With LDA+SOC, we obtain for Li2ZrTeO6 (R3) a mean atomic volume of 10.4 Å^3/atom. When Li2ZrTeO6 (R3) is measured, the volume is 10.69 Å³/atom (diffraction).

With BLYP, we obtain for trirutile Ta2VO6 (ferromagnetic order) a computed Eg of 0.00 eV.

Calculations on La2YScO6 (P3m1) with PBE (remark: without LO-TO splitting) yield a highest optical phonon frequency at Γ of 612 1/cm.

Calculations on Pb6OTe5 (C2/m) with PBE yield a computed minimum direct energy gap of 0.673 eV.

With optB88-vdW, we obtain for Nb3C2 (P6_3/mmc) (remark: doubtful: it includes the strain energy of another functional's geometry) an E_form of -0.41 eV/atom.

With MACE-MPA-0 (machine-learned potential), we obtain for KLaInTaO6 (P4mm) a lowest ω_opt(Γ) (< 0 if imaginary) of -66.76 1/cm.

Calculations on Ru (Fm-3m) with SCAN yield a bulk modulus B of 338 GPa. As measured, Ru (P63/mmc) has a bulk modulus of 320.8 GPa (300 K).

With MACE-MPA-0 (machine-learned potential), we obtain for SrPbNb2O6 (P4/mmm) a lowest ω_opt(Γ) (< 0 if imaginary) of 24.33 1/cm.